First-principles data

When a (100) slab of Mg2Ru2P [P4/mbm, No. 127] (12.0 Å film) is calculated with HSE06 hybrid DFT, the workfunction is 3.3 eV.
We ran AM05 on Co8Si [I4/mmm, No. 139] and found that its electronic density of states near the Fermi level (within about 0.2 eV) is 1.088 states/eV per atom, its degree of spin polarisation around EF is -58.08 % and its maximum local spin moment is 1.415 μ_B.
We ran r2SCAN meta-GGA on In substituting for Y in double perovskite Ba2YSbO6 [Fm-3m] (1 in 4) and found that its substitution energy is 5.6 eV.
We ran r2SCAN meta-GGA on Cd on the Zn site in ordered Mg0.25Zn0.75S [P-43m, No. 215] (1 in 12) and found that its a-axis length is 5.487 Å, its average nearest-neighbor distance at the 4-coordinate dopant site is 2.519 Å and its volumetric strain based on volume per atom is 1.627 %.
We ran HSE06 hybrid DFT on a (010) slab of GaAlS3 [Pnma, No. 62] (7.1 Å film) and found that its valence band maximum below the vacuum level is 7.4 eV.
We ran optB88-vdW on Se on the Te site (site 2 of 3) in HfPd2Te6 [P-3m1, No. 164] (1 in 24) and found that its electronic density of states near the Fermi level (within about 0.4 eV) is 0.467 states/eV per atom.
We ran DFT (PBEsol) on Zn2PAt [I-42d, No. 122] and found that its formation enthalpy is -0.3 eV atom⁻¹.
When N on the O site in BaH4O2Br2 [C2/c, No. 15] (1 in 16) is calculated with HSE06 hybrid DFT, the calculated largest spacing between adjacent energy levels near the Fermi level is 2.888 eV, the calculated energy gap between occupied and unoccupied states is 2.888 eV and the net spin magnetic moment per cell is 1 μ_B.
We ran DFT (PBEsol) on a thin film exposing the (100) face of Co2Ge (dicobalt germanide) (about 7 Å thick, with Ir for the outermost Co) and found that its workfunction is 4.8 eV.
We ran DFT (PBEsol) on As on the N site (next to 2 Nb and 3 Ta) in ordered Ta0.5Nb0.5N [P321, No. 150] (1 in 18) and found that its substitution energy is 5.8 eV.
We ran r2SCAN meta-GGA on ordered Cu2SiTe0.5Se2.5 [P1, No. 1] and found that its harmonic mean of the directional hole effective masses is 0.253 mₑ and its formation energy referenced to the Cc phases of Cu2SiSe3 and Cu2SiTe3 is 16.96 meV atom⁻¹.
As measured, SnO2 (P42/mnm) has a volume of 11.92 Å³/atom (diffraction). When SnO2 (tin dioxide) [I41/amd, No. 141] is calculated with MACE-MPA-0 (machine-learned potential), the mean atomic volume is 30 A^3/atom.
When Ta2Mn7FeCd2 [Pm, No. 6] is calculated with HSE06 hybrid DFT, the calculated band gap is 0.0 eV.
When an atomically thin sheet of ordered MoS1.25Se0.5Te0.25 [Pm, No. 6] (2 layers) is calculated with PET-MAD-S 1.6+D3(BJ) (machine-learned potential), the energy of cleavage is 0.4 J/m².
When a neutral vacancy on the Sb sublattice in ZrNbSb [Pnma, No. 62] (24-atom cell) is calculated with HSE06 hybrid DFT, the electronic density of states near the Fermi level (within about 0.4 eV) is 0.455 states/eV per atom.
We ran r2SCAN+rVV10 on HfPdCu [P4/nmm, No. 129] and found that its electronic density of states near the Fermi level (within about 0.4 eV) is 0.310 states/eV per atom.